Simulation summary

Q: What does GGA-PBEsol give for Bi in I41/amd, #141?
A: The magnetic moment is 0.0 μ_B/atom.

Q: What does r²SCAN+U give for La7Ti4OsO21 in P3c1, #158?
A: The largest atomic magnetic moment is 1.27 μB, the saturation magnetic polarisation J_s is 0.00 T and the energetic preference for ferromagnetism over the lowest-lying alternative ordering is -18 meV per magnetic atom.

Task: estimate the HSE06 hybrid DFT result for CaAl2C2 in P-3m1.
Answer: calculated electronic band gap 1.6 eV

Experimentally, NaAgF4 (I4/mcm) has a volume of 13.50 Å³/atom (diffraction).
Q: What does r2SCAN meta-GGA give for NaAgF4 in Pnna?
A: The average volume per atom is 14 Å³ per atom.

Q: What does r²SCAN+rVV10 give for Ru3S5F2 in Pc, #7?
A: The largest atomic magnetic moment is 1.06 μB, the saturation magnetic polarisation J_s is 0.00 T and the energetic preference for ferromagnetism over the lowest-lying alternative ordering is -12 meV per magnetic atom.

Task: estimate the r2SCAN meta-GGA result for EuTiCr3As5 in P-6m2, #187.
Answer: average volume per atom 19 Å³ per atom

Task: estimate the the RPA on formation and cohesion (on r²SCAN's orbitals) result for TiP-type HfAs in P63/mmc, #194.
Answer: RPA cohesive energy 5.63 eV per atom

Task: estimate the r2SCAN meta-GGA result for Re4Tc5Ge in Amm2, #38.
Answer: magnetic moment 0.0 μ_B/atom

Task: estimate the r2SCAN meta-GGA result for SrAg2Al in Pnma, #62.
Answer: K_0 57 GPa

Task: estimate the r²SCAN+rVV10 result for Zr2WO7 in P1, #1.
Answer: formation energy per atom -3.0 eV per atom

Q: What does r2SCAN meta-GGA give for CaPt3P2F2 in P1, #1?
A: The formation energy per atom is -1.6 eV per atom.

Task: estimate the r2SCAN meta-GGA result for Mg2Ga2O3 in P21/m, #11.
Answer: calculated electronic band gap 0.0 eV

Task: estimate the r2SCAN meta-GGA result for Cu5InO4 in P-3m1, #164.
Answer: formation energy per atom -0.6 eV per atom

Q: What does PBEsol+DMFT at 600 K give for rock salt MnO in Fm-3m, #225 (double counting: following, kelvin: 600)?
A: The proportion of states on the magnetic ions at the poorer edge of the DMFT band gap, defined as 0 if the gap is absent or set by a broad band is 0.00 %.

Q: What does r2SCAN meta-GGA give for WReC2 in P63/mmc, #194?
A: The formation energy per atom is 0.1 eV per atom.

Task: estimate the r2SCAN meta-GGA result for Ba2CaMnSe4 in Pnma, #62.
Answer: calculated direct gap E_g^dir 1.76 eV